Computed values

With TM, we obtain for cubic Co4FePt in F-43m a total magnetic moment per atom of 1.71 Bohr magnetons per atom.
With DFT (r2SCAN), we obtain for Rb2MnBr4 in I4/mmm (remark: not the ground state) a total magnetic moment per atom of 0.71 Bohr magnetons per atom.
With DFT (PBEsol), we obtain for tetragonal AsMnNi2 in P4/mmm a total magnetic moment per atom of 0.00 Bohr magnetons per atom.
With r²SCAN-L, we obtain for hexagonal iron germanide in P6/mmm a total magnetic moment per atom of 0.88 Bohr magnetons per atom. In the lab, FeGe (cubic B20, P213) shows a saturation moment per atom of 0.5 μB.